Calculated properties

According to DFT-r2SCAN, HgMgS₂ (R3m) has a calculated smallest direct gap of 1.129 eV.
At the DD-r2SCANH+SOC level, C3H9In (P42/n) shows a calculated smallest direct gap of 6.261 eV.
At the mBJ level, AgGaTe₂ (P-4m2) shows a calculated smallest direct gap of 0.494 eV. In experiments on AgGaTe2 (I-42d), the band gap is 1.32 eV.
At the DFT-HSE06 level, Ga₃Al₂P₄As (R3m) (on the lattice of Ga3Al2P4Sb) shows a calculated smallest direct gap of 2.141 eV.
According to DFT (LDA), C₁₂H₁₀I₂ZnN₂O₄ (P-1) has a calculated smallest direct gap of 1.460 eV.
According to DFT-HSE06, YBiO₄ (I4₁/amd) (on the lattice of YVO4) has a calculated smallest direct gap of 2.699 eV.
According to r2SCAN+D4, Kr (Fm-3m) (at 4.5 GPa) has a calculated smallest direct gap of 8.494 eV. As measured, Kr (solid, Fm-3m) at ambient pressure has a band gap of 11.7 eV.
At the GLLB-SC level, Sr3Sb2O8 (R-3m) (+2% biaxial strain in the (0001) plane) shows a calculated smallest direct gap of 5.553 eV.
According to vdW-DF, RbZnAuTe₂ (Cmme) (-2.4% biaxial strain in the (010) plane) has a calculated smallest direct gap of 2.035 eV.
At the DFT-HSE06 level, monoclinic RbCN (at 0.5 GPa) shows a calculated smallest direct gap of 6.796 eV.
According to DFT (LDA), PAt₃ (R-3) (+0.75% biaxial strain in the (0001) plane) has a calculated smallest direct gap of 1.392 eV.
According to HSE06+D3, C₇H₇ClO₄ (P-1) has a calculated smallest direct gap of 3.930 eV.
At the DFT-HSE06 level, CaAlCl₅ (C2/c) shows a calculated smallest direct gap of 5.366 eV.
At the DFT-PBEsol level, scheelite-type YVO₄ (-4.5% uniaxial strain along [001]) shows a calculated smallest direct gap of 2.700 eV. In the lab, unstrained YVO4 (I41/amd) shows a band gap of 3.5 eV.
According to evGW0@r2SCAN, Ag₃TeO₃F₃ (R3) has a calculated smallest direct gap of 2.060 eV.
At the DD-RSH-CAM level, GeNH₆F (R3m) shows a calculated smallest direct gap of 8.886 eV.